DFT results

With DFT (r2SCAN), we obtain for YCu2Ga2 (space group No. 69) a N(E) within ~0.4 eV of EF of 0.435 states/eV per atom. Calculations on B19 TiAu (space group Pmma) with hybrid DFT (HSE06) yield a N(E) within ~0.2 eV of EF of 0.515 states/eV per atom, a spin polarization near the Fermi level of -18.34 % and a largest single-site spin moment (m_max) of 1.122 μ_B. In experiments on it, the ordered moment is 0.15 μB (orthorhombic Pmma, for Ti, neutron diffraction). With DFT (r2SCAN), we obtain for Ti(Sc) (site 1 of 3) in ScAlN2 (space group No. 99) (1/12 substitution) a substitution energy of 0.38 eV. With DFT (PBEsol), we obtain for neutral O(i) in Cd2GeSe4 (space group No. 82) (35-atom supercell, referenced to the pure elements) an E_form of -0.55 eV.